Relaxed structures from a DFT study of K on Ti's site in Pb2ZrTiO6 (R3m)

They can include metastable forms and reference structures, such as a clean host or a free molecule. Learned potentials proposed many of the starting structures, and made any amorphous part.

A periodic cell (KO36Pb12Ti5Zr6, charge -3), relaxed in r2SCAN:
60
Lattice="5.7339 -6.621 -4.7477 -2.867 8.2762 -4.7477 5.7339 6.621 4.7477" pbc="T T T"
O 4.11 2.704 -7.901
Pb 2.749 4.617 -7.347
K 3.02 1.525 -6.084
O 7.159 5.749 -5.362
O 2.416 3.677 -5.276
O 4.313 5.775 -5.25
O 5.572 -1.726 -5.175
O 5.01 1.064 -5.171
O 1.384 6.168 -5.089
Pb 5.805 3.278 -4.858
Pb 2.79 8.149 -4.797
Zr 5.779 -0.071 -3.784
Zr 2.883 4.982 -3.83
O 8.43 6.593 -3.128
O 7.122 9.107 -2.989
O 3.07 -3.19 -2.866
O 7.384 -0.933 -2.877
O 3.054 6.776 -2.866
O 1.353 8.822 -2.875
O 4.165 -0.721 -2.773
O 0.203 1.748 -2.814
O 6.119 1.717 -2.784
O 4.282 3.883 -2.841
O 6.995 4.242 -2.849
O 1.271 4.33 -2.767
O 4.152 9.192 -2.701
Pb 6.075 6.604 -2.602
Pb 8.574 1.558 -2.475
Pb 2.817 1.672 -2.437
Pb 0.134 6.655 -2.398
Ti 8.548 -1.728 -1.495
Ti 2.872 -1.631 -1.479
Ti -0.012 3.329 -1.503
Ti 5.752 3.337 -1.549
Ti 2.922 8.184 -1.452
O 2.638 0.061 -0.66
O 1.595 2.674 -0.657
O 4.428 2.291 -0.62
O 1.644 7.017 -0.643
O 6.721 7.405 -0.586
O 4.319 12.262 -0.627
O 8.476 0.003 -0.543
O 10.129 2.43 -0.5
O 7.299 2.724 -0.539
O 5.575 4.889 -0.513
O 2.508 9.789 -0.484
O 4.152 7.554 -0.272
Pb 5.903 9.723 -0.191
Pb 2.883 4.986 -0.119
Pb 11.396 0.01 -0.004
Pb 8.664 4.795 -0.029
Zr 2.922 1.684 0.806
Zr 2.95 11.447 0.79
Zr 8.456 1.628 0.855
Zr 5.716 6.593 0.917
O 7.197 5.562 1.838
O 2.964 3.351 1.919
O 4.246 5.684 1.973
O 4.287 10.578 1.978
Pb 5.64 3.504 2.248

A periodic cell (KO36Pb12Ti5Zr6, charge -1), relaxed in r2SCAN with forces of up to 0.21 eV/Å left:
60
Lattice="5.7339 -6.621 -4.7477 -2.867 8.2762 -4.7477 5.7339 6.621 4.7477" pbc="T T T"
O 4.15 2.54 -7.813
Pb 2.763 4.478 -7.373
K 3.367 1.32 -5.795
O 5.769 1.128 -5.433
O 5.596 -1.596 -5.341
O 2.569 3.593 -5.27
O 7.158 5.785 -5.295
O 4.373 5.906 -5.086
O 1.397 6.1 -5.124
Pb 0.295 3.176 -5.039
Pb 5.856 3.636 -5.033
Pb 8.547 8.191 -4.678
Zr 2.942 5.035 -3.905
Zr 5.796 -0.184 -3.731
O 4.108 -0.911 -2.953
O 7.136 9.095 -2.951
O 7.003 3.986 -2.925
O 1.202 4.13 -2.907
O 8.387 6.539 -2.945
O 1.458 8.878 -2.942
O 7.27 -1.022 -2.792
O 4.234 3.976 -2.788
Pb 0.179 6.429 -2.822
O 4.23 8.908 -2.776
O 5.542 1.521 -2.589
Pb 8.825 1.701 -2.583
O 2.597 6.561 -2.534
Pb 6.095 6.728 -2.489
Pb 2.994 1.748 -2.404
Ti 2.828 -1.672 -1.572
Ti 5.752 3.328 -1.588
Ti 2.923 8.284 -1.594
Ti 8.565 -1.623 -1.502
Ti 0.04 3.336 -1.532
O 2.946 0.104 -0.698
O 2.623 9.951 -0.681
O 8.648 0.053 -0.617
O 1.461 2.609 -0.58
O 5.609 4.983 -0.591
O 4.273 2.565 -0.495
O 7.129 2.629 -0.482
O 6.764 7.576 -0.477
O 4.333 12.443 -0.483
O 9.978 2.623 -0.438
Pb 5.462 0.002 -0.277
Pb 3.086 5.041 -0.289
O 3.967 7.435 -0.292
O 1.446 7.535 -0.263
Pb 8.737 4.649 -0.152
Zr 8.464 1.598 0.804
Zr 2.942 11.482 0.779
Zr 2.878 1.691 0.852
Zr 5.739 6.602 0.935
O 4.205 5.568 1.873
O 7.156 5.628 1.944
O 8.631 3.333 1.979
O 4.223 10.578 1.979
O 2.917 3.241 2.128
O 5.567 8.279 2.074
Pb 5.587 3.475 2.21

A periodic cell (KO36Pb12Ti5Zr6, charge +1), relaxed in r2SCAN with forces of up to 0.22 eV/Å left:
60
Lattice="5.7339 -6.621 -4.7477 -2.867 8.2762 -4.7477 5.7339 6.621 4.7477" pbc="T T T"
O 4.135 2.6 -7.762
Pb 2.782 4.524 -7.308
K 3.347 1.329 -5.794
O 5.613 -1.504 -5.355
O 5.75 1.606 -5.269
O 2.438 3.553 -5.271
O 4.478 5.452 -5.3
O 7.113 5.753 -5.242
O 1.431 6.109 -5.14
Pb 0.22 3.109 -4.977
Pb 5.978 3.849 -4.821
Pb 8.582 8.226 -4.658
Zr 2.903 4.938 -3.9
Zr 5.781 -0.144 -3.721
O 4.457 3.809 -3.077
O 8.441 6.536 -2.955
O 1.485 8.853 -2.974
O 7.109 9.011 -2.997
O 4.111 -0.778 -2.894
O 7.095 3.952 -2.948
O 7.22 -1.136 -2.844
O 1.316 4.215 -2.819
Pb 0.285 6.414 -2.743
O 4.235 9.069 -2.678
Pb 8.499 1.74 -2.561
O 2.779 6.6 -2.629
O 5.965 1.466 -2.499
Pb 6.113 6.785 -2.545
Pb 2.631 1.62 -2.425
Ti 2.851 -1.677 -1.561
Ti 8.583 -1.59 -1.56
Ti 2.938 8.262 -1.615
Ti -0.056 3.33 -1.47
Ti 5.689 3.28 -1.54
O 2.779 0.068 -0.672
O 2.433 9.97 -0.667
O 8.388 -0.027 -0.565
O 4.288 2.459 -0.607
O 1.497 2.663 -0.556
O 5.533 4.911 -0.568
O 10.043 2.548 -0.454
O 7.212 2.717 -0.491
O 6.728 7.499 -0.525
O 4.344 12.389 -0.545
O 1.325 7.61 -0.391
Pb 5.503 0.004 -0.294
O 3.925 7.492 -0.256
Pb 2.945 4.817 -0.172
Pb 8.531 4.756 -0.056
Zr 8.486 1.631 0.823
Zr 3.055 11.513 0.792
Zr 2.886 1.613 0.855
Zr 5.637 6.614 0.908
O 8.69 3.388 1.935
O 7.158 5.641 1.855
O 3.1 3.282 1.955
O 4.174 5.662 2.003
O 5.837 8.34 2.012
O 4.33 10.589 1.966
Pb 5.593 3.394 2.205

A periodic cell (KO36Pb12Ti5Zr6, atomic moments summing to 0.9 μB), relaxed in r2SCAN with forces of up to 0.29 eV/Å left:
60
Lattice="5.7339 -6.621 -4.7477 -2.867 8.2762 -4.7477 5.7339 6.621 4.7477" pbc="T T T"
O 4.099 2.582 -7.879
Pb 2.837 4.528 -7.391
K 3.425 1.346 -5.844
O 5.812 -1.544 -5.364
O 5.832 1.284 -5.313
O 2.606 3.6 -5.303
O 7.138 5.802 -5.248
O 4.452 -4.072 -5.076
Pb 5.932 3.766 -5.077
O 4.397 5.855 -5.087
O 1.368 6.109 -5.097
Pb 0.354 3.175 -5.043
Pb 8.538 8.18 -4.695
Zr 2.955 5.001 -3.901
Zr 5.752 -0.217 -3.71
O 7.021 3.899 -3.027
O 1.246 4.122 -2.961
O 4.095 -0.856 -2.887
O 8.396 6.487 -2.916
O 1.409 8.766 -2.942
O 4.16 8.975 -2.873
O 7.088 9.01 -2.922
O 7.253 -1.13 -2.848
O 4.258 3.911 -2.761
Pb 0.237 6.421 -2.833
Pb 8.347 1.76 -2.583
O 5.884 1.445 -2.491
Pb 2.576 1.65 -2.473
O 2.622 6.509 -2.478
Pb 6.113 6.785 -2.487
Ti 5.644 3.322 -1.57
Ti 2.932 8.303 -1.638
Ti 2.848 -1.666 -1.538
Ti 8.583 -1.574 -1.51
Ti -0.077 3.322 -1.504
O 2.757 0.093 -0.705
O 2.556 9.964 -0.723
O 8.513 0.078 -0.648
O 1.625 2.726 -0.602
O 7.308 2.713 -0.566
O 5.762 4.945 -0.594
O 4.313 12.422 -0.501
O 4.467 2.455 -0.384
Pb 2.767 4.955 -0.384
O 6.837 7.517 -0.418
Pb 5.589 0.07 -0.287
O 4.031 7.508 -0.347
O 1.472 7.569 -0.229
Pb 8.312 4.839 -0.079
Zr 2.904 1.632 0.824
Zr 8.53 1.672 0.819
Zr 2.995 11.474 0.789
Zr 5.564 6.663 0.905
O 7.109 5.608 1.848
O 4.185 5.507 1.906
O 8.618 3.36 1.983
O 4.266 10.555 2.024
O 5.83 8.264 2.127
O 2.915 3.121 2.226
Pb 5.626 3.512 2.179

A periodic cell (KO36Pb12Ti5Zr6, charge -2, atomic moments summing to 0.9 μB), relaxed in r2SCAN with forces of up to 0.10 eV/Å left:
60
Lattice="5.7339 -6.621 -4.7477 -2.867 8.2762 -4.7477 5.7339 6.621 4.7477" pbc="T T T"
O 4.037 2.822 -7.879
K 2.961 1.617 -6.002
O 5.103 1.084 -5.276
O 2.403 3.79 -5.321
O 4.347 5.738 -5.285
O 7.182 5.816 -5.349
O 5.563 -1.699 -5.245
O 1.382 6.226 -5.114
Pb 5.835 3.288 -4.886
Pb 0.112 3.445 -4.884
Pb 8.537 8.273 -4.715
Zr 8.638 4.846 -3.918
Zr 5.745 -0.072 -3.809
Zr 2.923 5.009 -3.832
O 8.599 6.589 -3.065
O 6.94 8.827 -2.951
O 7.226 -1.094 -2.865
O 4.262 3.845 -2.85
O 1.244 4.326 -2.854
O 3.044 6.803 -2.877
O 4.07 -0.68 -2.838
O 0.263 1.727 -2.809
O 6.083 1.677 -2.779
O 6.994 4.222 -2.767
O 1.316 8.832 -2.805
O 4.063 9.287 -2.799
O 3.105 -3.257 -2.736
Pb 6.062 6.634 -2.564
Pb 5.716 -3.435 -2.547
Pb 8.555 1.614 -2.483
Pb 0.147 6.648 -2.456
Pb 2.798 1.684 -2.443
Ti 8.572 -1.651 -1.481
Ti 2.848 -1.632 -1.482
Ti 5.687 3.279 -1.525
Ti -0.031 3.354 -1.503
Ti 3.022 8.218 -1.51
O 1.663 2.813 -0.651
O 8.381 0.036 -0.595
O 2.522 0.062 -0.637
O 4.406 2.144 -0.645
O 4.388 12.163 -0.551
O 10.175 2.365 -0.476
O 7.212 2.728 -0.486
O 7.046 6.701 -0.541
O 1.802 6.96 -0.518
O 4.448 7.637 -0.515
O 5.22 4.734 -0.382
O 2.533 9.735 -0.447
Pb 5.723 -0.053 -0.096
Pb 8.535 4.915 -0.086
Pb 2.86 4.931 -0.011
Zr 2.907 1.636 0.82
Zr 8.539 1.701 0.878
Zr 5.69 6.629 0.92
O 3.077 3.404 1.829
O 7.068 5.439 1.898
O 4.073 5.881 1.908
O 4.291 10.524 1.958
Pb 5.691 3.41 2.212

A periodic cell (KO36Pb12Ti5Zr6, charge -3), relaxed in r2SCAN:
60
Lattice="5.7339 -6.621 -4.7477 -2.867 8.2762 -4.7477 5.7339 6.621 4.7477" pbc="T T T"
K 3.08 1.763 -6.066
O 2.381 3.878 -5.366
O 7.032 5.592 -5.327
O 4.373 0.052 -5.207
O 4.225 5.991 -5.25
O 6.171 -1.842 -5.123
Pb 0.184 3.277 -4.965
Pb 5.969 3.374 -4.866
O 1.244 6.172 -4.914
Zr 8.711 4.914 -3.903
Zr 5.801 -0.054 -3.839
Zr 2.884 5.049 -3.838
O -1.179 8.63 -3.203
O 7.298 9.246 -3.126
O 8.214 6.565 -2.976
O 1.65 9.19 -2.97
O 1.669 -0.773 -2.912
O 7.501 -0.73 -2.888
O 7.128 3.883 -2.93
O 4.415 4.098 -2.946
O 5.542 1.641 -2.767
O 1.407 3.973 -2.807
Pb 5.541 -3.436 -2.704
O 4.479 -1.188 -2.728
O -1.328 4.286 -2.665
O 2.776 6.741 -2.68
O 4.394 8.962 -2.606
Pb 8.738 1.601 -2.5
Pb 2.957 1.743 -2.505
Pb 0.007 6.633 -2.481
Pb 5.931 6.736 -2.503
Ti 8.537 -1.668 -1.501
Ti 2.912 -1.627 -1.514
Ti 0.059 3.324 -1.474
Ti 5.748 3.357 -1.549
Ti 2.897 8.229 -1.467
O 3.162 0.194 -0.832
O 8.7 0.028 -0.577
O 1.367 2.259 -0.584
O 4.214 2.686 -0.623
O 5.808 5.018 -0.642
O 2.763 9.959 -0.566
O 7.043 2.472 -0.491
O 9.955 2.74 -0.471
O 1.246 7.657 -0.55
O 6.635 7.686 -0.538
O 4.23 12.564 -0.542
Pb 5.545 -0.069 -0.198
Pb 8.679 4.927 -0.204
O 3.944 7.357 -0.221
Pb 2.925 4.993 -0.094
Zr 2.91 1.687 0.789
Zr 8.482 1.66 0.856
Zr 5.755 6.615 0.934
O 2.724 3.35 1.917
O 4.372 5.491 1.944
O 5.486 8.304 2.022
O 8.656 3.324 2.105
Pb 5.63 3.346 2.304
Pb 5.715 6.596 4.725

A periodic cell (KO36Pb12Ti5Zr6, charge -1), relaxed in HSE06 with forces of up to 0.10 eV/Å left:
60
Lattice="5.7339 -6.621 -4.7477 -2.867 8.2762 -4.7477 5.7339 6.621 4.7477" pbc="T T T"
O 4.143 2.572 -7.82
Pb 2.76 4.459 -7.333
K 3.372 1.319 -5.812
O 5.791 1.098 -5.436
O 5.608 -1.626 -5.318
O 2.573 3.581 -5.251
O 7.139 5.755 -5.326
O 1.371 6.076 -5.152
O 4.374 5.873 -5.112
Pb 0.314 3.152 -4.984
Pb 5.874 3.635 -4.991
Pb 8.547 8.206 -4.648
Zr 8.679 4.861 -3.962
Zr 2.951 5.02 -3.892
Zr 5.8 -0.163 -3.707
O 4.108 -0.893 -2.952
O 8.371 6.549 -2.978
O 7.125 9.114 -2.963
O 7 4.003 -2.931
O 1.207 4.148 -2.896
O 1.454 8.921 -2.945
O 7.271 -1.005 -2.779
O 4.256 3.998 -2.802
Pb 0.204 6.397 -2.808
O 4.214 8.926 -2.78
O 5.545 1.543 -2.625
O 2.588 6.599 -2.608
Pb 8.854 1.725 -2.544
Pb 6.106 6.722 -2.465
Pb 3.018 1.726 -2.385
Ti 2.823 -1.672 -1.555
Ti 5.755 3.326 -1.575
Ti 2.942 8.289 -1.588
Ti 8.545 -1.618 -1.498
Ti 0.048 3.347 -1.513
O 2.939 0.085 -0.686
O 2.641 9.934 -0.659
O 8.638 0.03 -0.603
O 1.441 2.592 -0.599
O 5.606 4.956 -0.58
O 4.263 2.545 -0.531
O 7.122 2.605 -0.513
O 9.958 2.61 -0.477
O 6.777 7.557 -0.475
O 4.325 12.427 -0.512
O 3.976 7.413 -0.352
O 1.427 7.51 -0.295
Pb 5.429 -0.017 -0.224
Pb 3.103 5.052 -0.233
Pb 8.743 4.645 -0.097
Zr 8.454 1.594 0.806
Zr 2.875 1.71 0.857
Zr 5.752 6.602 0.946
O 8.614 3.357 1.927
O 4.2 5.6 1.868
O 7.151 5.642 1.952
O 5.566 8.301 2.032
O 4.237 10.606 1.965
O 2.907 3.28 2.065
Pb 5.577 3.487 2.242

A periodic cell (KO36Pb12Ti5Zr6, charge -3), relaxed in HSE06 with forces of up to 0.17 eV/Å left:
60
Lattice="5.7339 -6.621 -4.7477 -2.867 8.2762 -4.7477 5.7339 6.621 4.7477" pbc="T T T"
O 4.116 2.708 -7.904
Pb 2.755 4.609 -7.316
K 3.016 1.535 -6.097
O 7.136 5.738 -5.384
O 2.438 3.687 -5.278
O 4.31 5.795 -5.268
O 5.661 -1.73 -5.19
O 4.994 0.996 -5.177
O 1.367 6.136 -5.123
Pb 0.197 3.123 -4.864
Pb 5.839 3.222 -4.8
Pb 2.758 8.142 -4.76
Pb 8.536 8.287 -4.73
Zr 8.684 4.828 -3.945
Zr 5.766 -0.075 -3.762
Zr 2.901 4.972 -3.825
O 8.403 6.596 -3.141
O 7.126 9.113 -3.028
O 3.022 -3.203 -2.871
O 7.385 -0.926 -2.881
O 4.324 3.914 -2.866
O 7.023 4.201 -2.852
O 2.993 6.773 -2.879
O 1.36 8.86 -2.895
O 4.162 -0.772 -2.8
O 6.091 1.713 -2.799
O 0.158 1.752 -2.834
O 1.311 4.271 -2.796
O 4.157 9.15 -2.743
Pb 6.085 6.599 -2.563
Pb 8.543 1.577 -2.43
Pb 2.799 1.687 -2.411
Pb 0.176 6.652 -2.347
Ti 8.535 -1.728 -1.49
Ti 2.873 -1.635 -1.458
Ti -0.028 3.342 -1.493
Ti 5.739 3.35 -1.523
Ti 2.954 8.193 -1.447
O 2.693 0.06 -0.667
O 1.556 2.625 -0.675
O 8.489 0.01 -0.573
O 4.385 2.343 -0.636
O 7.269 2.677 -0.557
O 1.664 7.082 -0.619
O 6.734 7.383 -0.572
O 4.301 12.295 -0.63
O 10.095 2.472 -0.538
O 5.611 4.879 -0.528
O 2.58 9.806 -0.503
O 4.173 7.516 -0.339
Pb 2.864 5.017 -0.066
Pb 8.64 4.815 0.035
Zr 2.913 1.701 0.81
Zr 8.447 1.626 0.855
Zr 5.713 6.607 0.923
O 7.192 5.585 1.834
O 2.932 3.364 1.902
O 4.239 5.664 1.932
O 4.334 10.63 1.952
Pb 5.628 3.507 2.282

A periodic cell (KO36Pb12Ti5Zr6, charge -2, net moment 1 μB), relaxed in HSE06 with forces of up to 0.15 eV/Å left:
60
Lattice="5.7339 -6.621 -4.7477 -2.867 8.2762 -4.7477 5.7339 6.621 4.7477" pbc="T T T"
O 4.12 2.691 -7.853
Pb 2.775 4.591 -7.286
K 3.132 1.454 -5.976
O 5.295 1.051 -5.36
O 7.135 5.749 -5.365
O 2.467 3.632 -5.261
O 4.327 5.777 -5.255
O 5.611 -1.734 -5.201
O 1.38 6.13 -5.177
Pb 0.23 3.127 -4.887
Pb 5.886 3.36 -4.826
Pb 2.748 8.147 -4.813
Pb 8.559 8.283 -4.688
Zr 5.781 -0.093 -3.755
Zr 2.931 4.959 -3.833
O 8.438 6.59 -3.089
O 7.115 9.073 -2.976
O 3.009 -3.201 -2.885
O 7.319 -0.967 -2.854
O 4.105 -0.717 -2.871
O 7.032 4.173 -2.874
O 2.909 6.76 -2.877
O 1.39 8.865 -2.897
O 6.018 1.688 -2.786
O 0.131 1.751 -2.83
O 4.313 3.923 -2.839
O 1.297 4.274 -2.807
O 4.168 9.134 -2.74
Pb 6.114 6.647 -2.558
Pb 0.236 6.544 -2.548
Pb 8.524 1.619 -2.447
Pb 2.779 1.691 -2.384
Ti 8.55 -1.697 -1.477
Ti 2.859 -1.635 -1.493
Ti -0.04 3.338 -1.478
Ti 5.721 3.34 -1.525
Ti 2.965 8.258 -1.524
O 2.688 0.054 -0.661
O 8.479 0.001 -0.564
O 4.374 2.348 -0.621
O 1.547 2.631 -0.648
O 7.257 2.666 -0.553
O 1.573 7.126 -0.563
O 6.727 7.437 -0.567
O 4.313 12.32 -0.616
O 10.08 2.448 -0.522
O 5.592 4.875 -0.518
O 2.582 9.828 -0.529
O 4.086 7.473 -0.375
Pb 8.604 4.779 -0.002
Pb 2.885 4.945 -0.035
Zr 8.487 1.624 0.847
Zr 2.912 1.674 0.832
Zr 2.971 11.466 0.811
Zr 5.69 6.616 0.917
O 7.153 5.582 1.837
O 2.953 3.372 1.881
O 4.199 5.689 1.934
O 4.318 10.619 1.97
Pb 5.644 3.526 2.267

A periodic cell (KO36Pb12Ti5Zr6, charge +1), relaxed in HSE06:
60
Lattice="5.7339 -6.621 -4.7477 -2.867 8.2762 -4.7477 5.7339 6.621 4.7477" pbc="T T T"
O 4.118 2.633 -7.785
Pb 2.793 4.518 -7.284
K 3.341 1.326 -5.819
O 5.666 -1.528 -5.341
O 2.451 3.561 -5.254
O 4.522 5.389 -5.317
O 7.114 5.705 -5.285
O 5.745 1.687 -5.246
O 1.436 6.104 -5.167
Pb 0.255 3.087 -4.958
Pb 5.993 3.854 -4.766
Pb 8.567 8.232 -4.64
Zr 2.929 4.929 -3.89
Zr 5.796 -0.138 -3.699
O 4.484 3.832 -3.069
O 8.415 6.534 -2.991
O 1.481 8.897 -2.999
O 7.084 9.02 -2.992
O 4.111 -0.786 -2.921
O 7.118 3.953 -2.944
O 7.212 -1.124 -2.801
O 1.336 4.227 -2.837
Pb 0.322 6.364 -2.698
O 2.76 6.628 -2.678
O 4.208 9.072 -2.696
O 5.973 1.47 -2.507
Pb 8.462 1.774 -2.528
Pb 6.123 6.778 -2.518
Pb 2.611 1.597 -2.432
Ti 8.594 -1.578 -1.562
Ti 2.943 8.268 -1.606
Ti 2.866 -1.677 -1.536
Ti -0.077 3.326 -1.457
Ti 5.676 3.276 -1.508
O 2.803 0.06 -0.686
O 2.439 9.965 -0.656
O 8.419 -0.05 -0.556
O 4.284 2.463 -0.621
O 1.491 2.648 -0.598
O 5.538 4.889 -0.561
O 4.363 12.386 -0.557
O 10.048 2.539 -0.467
O 7.207 2.687 -0.509
O 6.718 7.484 -0.511
O 1.252 7.633 -0.439
O 3.92 7.496 -0.304
Pb 5.499 -0.006 -0.239
Pb 2.941 4.774 -0.126
Pb 8.5 4.771 -0.003
Zr 2.871 1.611 0.837
Zr 8.472 1.637 0.841
Zr 3.085 11.515 0.791
Zr 5.629 6.617 0.923
O 7.154 5.663 1.848
O 3.09 3.317 1.861
O 8.666 3.401 1.915
O 4.155 5.673 2.002
O 5.819 8.345 1.993
O 4.358 10.617 1.965
Pb 5.569 3.36 2.229

A periodic cell (KO36Pb12Ti5Zr6, net moment 1 μB), relaxed in HSE06 with forces of up to 0.13 eV/Å left:
60
Lattice="5.7339 -6.621 -4.7477 -2.867 8.2762 -4.7477 5.7339 6.621 4.7477" pbc="T T T"
O 4.1 2.591 -7.878
Pb 2.856 4.508 -7.354
K 3.424 1.337 -5.843
O 5.814 -1.558 -5.349
O 5.847 1.297 -5.293
O 2.603 3.594 -5.287
O 7.138 5.79 -5.279
O 4.436 -4.072 -5.114
Pb 5.979 3.779 -5.09
O 4.409 5.82 -5.108
O 1.352 6.099 -5.123
Pb 0.374 3.17 -4.996
Pb 8.538 8.192 -4.667
Zr 2.986 4.983 -3.885
Zr 5.754 -0.204 -3.691
O 7.025 3.904 -3.056
O 1.417 8.779 -2.959
O 4.095 -0.852 -2.888
O 1.268 4.153 -2.95
O 8.391 6.493 -2.946
O 4.159 8.984 -2.872
O 7.081 9.022 -2.946
O 7.25 -1.132 -2.846
O 4.275 3.908 -2.766
Pb 0.283 6.393 -2.813
Pb 8.312 1.783 -2.562
O 5.892 1.439 -2.485
O 2.643 6.529 -2.527
Pb 6.135 6.786 -2.468
Pb 2.557 1.635 -2.441
Ti 2.958 8.303 -1.631
Ti 2.862 -1.665 -1.52
Ti 8.578 -1.562 -1.513
Ti -0.099 3.33 -1.486
Ti 5.625 3.323 -1.55
O 2.762 0.079 -0.699
O 2.562 9.953 -0.719
O 8.505 0.052 -0.639
O 1.608 2.719 -0.605
O 7.302 2.7 -0.578
O 5.746 4.922 -0.597
O 4.313 12.409 -0.529
O 4.443 2.458 -0.408
Pb 2.743 4.938 -0.351
O 4.029 7.501 -0.38
O 6.825 7.509 -0.424
Pb 5.575 0.065 -0.251
O 1.449 7.553 -0.254
Pb 8.303 4.828 -0.03
Zr 2.902 1.627 0.831
Zr 8.521 1.673 0.825
Zr 3.014 11.484 0.789
Zr 5.562 6.671 0.91
O 7.093 5.633 1.842
O 8.596 3.384 1.941
O 4.169 5.518 1.892
O 4.289 10.582 2.012
O 5.826 8.293 2.087
O 2.91 3.112 2.21
Pb 5.616 3.543 2.199

A periodic cell (KO36Pb12Ti5Zr6, charge -2, net moment 1 μB), relaxed in HSE06 with forces of up to 0.16 eV/Å left:
60
Lattice="5.7339 -6.621 -4.7477 -2.867 8.2762 -4.7477 5.7339 6.621 4.7477" pbc="T T T"
O 4.048 2.821 -7.882
K 2.964 1.615 -6.003
O 7.166 5.811 -5.364
O 5.58 -1.707 -5.255
O 5.104 1.063 -5.283
O 2.423 3.784 -5.317
O 4.346 5.762 -5.295
O 1.365 6.204 -5.145
Pb 5.847 3.251 -4.841
Pb 0.131 3.474 -4.829
Pb 8.544 8.273 -4.68
Zr 8.637 4.846 -3.906
Zr 5.735 -0.076 -3.798
Zr 2.935 4.994 -3.826
O 8.601 6.586 -3.08
O 6.947 8.839 -2.976
O 7.229 -1.076 -2.866
O 4.07 -0.7 -2.854
O 4.272 3.851 -2.865
O 1.254 4.313 -2.873
O 3.033 6.801 -2.894
O 3.075 -3.257 -2.755
O 0.235 1.729 -2.825
O 6.071 1.688 -2.81
O 7.001 4.216 -2.777
O 1.314 8.841 -2.828
O 4.07 9.261 -2.815
Pb 5.72 -3.447 -2.515
Pb 8.543 1.614 -2.453
Pb 6.078 6.642 -2.546
Pb 2.779 1.697 -2.427
Pb 0.166 6.653 -2.425
Ti 2.851 -1.632 -1.469
Ti 8.567 -1.65 -1.467
Ti 5.677 3.284 -1.51
Ti -0.043 3.361 -1.484
Ti 3.048 8.214 -1.5
O 2.543 0.059 -0.651
O 4.39 2.16 -0.667
O 1.641 2.798 -0.667
O 8.394 0.027 -0.602
O 4.374 12.178 -0.567
O 10.153 2.387 -0.499
O 7.189 2.707 -0.495
O 7.047 6.708 -0.539
O 1.833 6.944 -0.523
O 4.453 7.632 -0.543
O 2.561 9.728 -0.457
O 5.211 4.728 -0.408
Pb 5.711 -0.058 -0.053
Pb 2.871 4.945 0.044
Pb 8.515 4.919 -0.038
Zr 2.906 1.644 0.82
Zr 8.53 1.701 0.881
Zr 5.694 6.641 0.92
O 3.058 3.416 1.802
O 7.06 5.443 1.884
O 4.077 5.871 1.887
O 4.305 10.545 1.941
Pb 5.704 3.426 2.245

A periodic cell (KO36Pb12Ti5Zr6, charge -3), relaxed in HSE06 with forces of up to 0.15 eV/Å left:
60
Lattice="5.7339 -6.621 -4.7477 -2.867 8.2762 -4.7477 5.7339 6.621 4.7477" pbc="T T T"
K 3.07 1.764 -6.059
O 7.03 5.609 -5.35
O 2.375 3.865 -5.327
O 4.239 5.949 -5.264
O 4.433 0.089 -5.24
O 6.105 -1.867 -5.131
O 1.274 6.159 -5.008
Pb 3.047 -1.67 -4.876
Pb 0.197 3.236 -4.899
Pb 5.954 3.378 -4.808
Pb 8.573 8.246 -4.722
Zr 8.718 4.9 -3.903
Zr 5.818 -0.026 -3.827
Zr 2.882 5.041 -3.814
O -1.214 8.686 -3.2
O 7.251 9.221 -3.116
O 8.236 6.568 -3.01
O 1.606 9.159 -2.985
O 1.64 -0.801 -2.913
O 7.454 -0.797 -2.883
O 7.108 3.933 -2.931
O 4.401 4.111 -2.933
O 4.409 -1.15 -2.809
O 5.583 1.674 -2.815
O 1.377 4.02 -2.813
O 2.776 6.779 -2.754
O -1.349 4.245 -2.68
O 4.339 8.991 -2.659
Pb 5.481 -3.411 -2.613
Pb 2.977 1.729 -2.469
Pb 5.972 6.741 -2.488
Pb 8.826 1.643 -2.422
Pb 0.005 6.674 -2.444
Ti 8.508 -1.66 -1.483
Ti 2.894 -1.635 -1.504
Ti 0.084 3.334 -1.469
Ti 5.771 3.366 -1.523
Ti 2.905 8.22 -1.47
O 3.132 0.168 -0.815
O 8.661 0.02 -0.584
O 1.422 2.307 -0.631
O 4.255 2.636 -0.636
O 5.793 4.994 -0.63
O 1.281 7.589 -0.577
O 2.745 9.949 -0.572
O 4.231 12.531 -0.559
O 7.077 2.495 -0.519
O 9.974 2.66 -0.52
O 6.644 7.655 -0.533
O 3.97 7.368 -0.303
Pb 5.537 -0.076 -0.114
Pb 2.917 4.986 -0.027
Zr 2.902 1.692 0.786
Zr 8.464 1.669 0.866
Zr 5.765 6.593 0.929
O 2.783 3.364 1.884
O 4.33 5.55 1.925
O 5.524 8.314 1.967
O 8.691 3.331 2.089
Pb 5.573 3.35 2.338
